Simulation summary

1. IrRuV2 [Cmcm, No. 63]: r²SCAN largest sphere-integrated spin magnetic moment 0.73 μB, energy difference E_non-AM − E_AM between the most stable non-altermagnetic and altermagnetic orders -28 meV per magnetic atom
2. nickel tungsten oxide [P2_1/c, No. 14]: r2SCAN+U largest sphere-integrated spin magnetic moment 1.69 μB, energy difference E_non-AM − E_AM between the most stable non-altermagnetic and altermagnetic orders -11 meV per magnetic atom [expt.: NiWO4 (P2/c): ordered moment = 2.25 μB (single crystal, for Ni, single-crystal neutron diffraction)]
3. VIr6Al5 [Immm]: r²SCAN largest sphere-integrated spin magnetic moment 1.78 μB
4. AsAuF7 [Imma, No. 74]: r²SCAN largest sphere-integrated spin magnetic moment 0.47 μB, average spin splitting within 1 eV below the valence band maximum 0.009 eV, avg. spin splitting (CBM to CBM + 1 eV) 0.025 eV
5. FeNbPt14 [P4/mmm, No. 123]: r²SCAN largest sphere-integrated spin magnetic moment 3.60 μB
6. Mn5SnO8 [I-4m2]: r2SCAN+U largest sphere-integrated spin magnetic moment 3.95 μB
7. K3La2NpS6 [C2/m]: r2SCAN+rVV10 largest sphere-integrated spin magnetic moment 3.67 μB
8. FeLaO4Sr [I4mm, No. 107]: r2SCAN+U largest sphere-integrated spin magnetic moment 3.86 μB [expt.: FeLaO4Sr (K2NiF4 type, I4/mmm): ordered moment = 4.96 μB (single crystal, for Fe)]
9. B2Ba2Fe2MgO18P4 [P-1, No. 2]: r2SCAN+U largest sphere-integrated spin magnetic moment 3.39 μB
10. F11LaPu2 [Ibam, No. 72]: r2SCAN+U largest sphere-integrated spin magnetic moment 3.52 μB, energy difference E_non-AM − E_AM between the most stable non-altermagnetic and altermagnetic orders -1.7 meV per magnetic atom
11. CoInPdZr [F-43m, No. 216]: r²SCAN largest sphere-integrated spin magnetic moment 1.76 μB
12. Sr5Ti4MoO15 [Cmmm]: r2SCAN+U largest sphere-integrated spin magnetic moment 1.03 μB
13. Fe2La3Ru4 [P-1, No. 2]: r²SCAN largest sphere-integrated spin magnetic moment 2.95 μB
14. La3CrAl3Ge2 [P-62m]: r²SCAN largest sphere-integrated spin magnetic moment 3.27 μB
15. Na6VI8 [Fm-3m]: r2SCAN+U+rVV10 largest sphere-integrated spin magnetic moment 2.73 μB
16. Ga5PtU [P4/mmm, No. 123]: r²SCAN largest sphere-integrated spin magnetic moment 2.18 μB [expt.: ordered moment = 0.24 μB (for U, neutron diffraction)]